Simulation summary

1. ordered Sn0.5Ge0.5C6 in R3m: PBEsol theoretical band gap E_g 0.00 eV
2. FeCu3 in P4/mmm: EAM (force field) (remark: doubtful) Hill-averaged shear modulus G_H 40.47 GPa, Hill Young's modulus E_H 110.0 GPa, Voigt-Reuss-Hill Poisson ratio ν_VRH 0.359, polycrystalline longitudinal sound velocity 4.631 km/s, isotropic aggregate V_S 2.172 km/s, Debye temperature (elastic) 318.6 K
3. orthorhombic stannous selenide in Pnma: LDA Hill-averaged shear modulus G_H 22.39 GPa, Hill Young's modulus E_H 56.13 GPa, Voigt-Reuss-Hill Poisson ratio ν_VRH 0.253; vs lab value: shear modulus 16 GPa (α), Young's modulus 26.4 GPa (ultrasonic pulse echo), Poisson's ratio 0.37 (ultrasonic pulse echo)
4. beta-CdAu: LDA formation energy -0.21 eV/atom; vs lab value: formation enthalpy -37.8 kJ/mol
5. In2GaAsSb2 in Pmn21: LDA formation energy -0.15 eV/atom
6. TiNb2CN2 in Imm2, +2.25% uniaxial strain along [001]: PBEsol electronic DOS in a window of about ±0.2 eV centered on the Fermi energy 0.346 states/eV per atom, strain-induced change in total energy 6.104 meV/atom, applied uniaxial stress (σ > 0 for tension) 8.287 GPa
7. tricesium arsenide in Fm-3m: WC theoretical band gap E_g 0.60 eV
8. ferroelectric LiTaO3 in R3c, +2.4% biaxial strain in the (0001) plane: PBE (remark: without LO-TO splitting) ω_max(Γ) 879 cm-1